Simulation summary

* titanium molybdenum nitride (TiMoN) (F222): PBEsol volume 12 Å³/atom
* Sc₂S₂Se (I4̄m2): PW91 volume 24 Å³/atom
* ordered Ta₀.₈₇₅Nb₀.₁₂₅C (C2/m), +2% (001) biaxial strain: PBE volume 12 Å³/atom
* ZnGeN2 (P-6m2): PBEsol volume 11 Å³/atom; vs observed: ZnGeN2 (Pna21): volume = 11.40 Å³/atom (diffraction)
* double perovskite Cs2AgInF6 (Fm-3m): r2SCAN volume 18 Å³/atom
* InGaNSb (P3m1), +3% (0001) biaxial strain: MACE-MPA-0 (machine-learned potential) volume 23 Å³/atom
* PdAg₂ZnAl₄ intermetallic (Amm2), -1.6% (010) biaxial strain: WC volume 16 Å³/atom
* iridium cobalt silicide (IrCo₃Si₈) (R3̄m), external pressure of 7.5 GPa: GFN1-xTB (tight binding) volume 14 Å³/atom
* In6N5P (P3m1), +0.8% biaxial strain in the (0001) plane: PET-OMAD-S (machine-learned potential) volume 17 Å³/atom
* potassium diiodoargentate (P3̄m1): PBE+D4 volume 34 Å³/atom
* Si₂CGe (P3m1), external pressure of 8 GPa: PET-OMAD-S (machine-learned potential) volume 13 Å³/atom
* ordered Hf₀.₅Ti₀.₅Si₀.₅Ge₀.₅ (Pm): PBEsol volume 16 Å³/atom
* tetragonal barium titanate: PBEsol volume 13 Å³/atom; vs observed: volume = 12.81 Å³/atom (298 K, diffraction)
* wurtzite CdS (P63mc), -2.4% biaxial strain in the (0001) plane: Stillinger-Weber (force field) volume 24 Å³/atom; vs observed: unstrained CdS (P63mc): volume = 25.12 Å³/atom (diffraction)
* CdFeF4 (P4/mmm): LDA volume 11 Å³/atom
* GaAl₂PAs₂ (P3m1): PBE volume 23 Å³/atom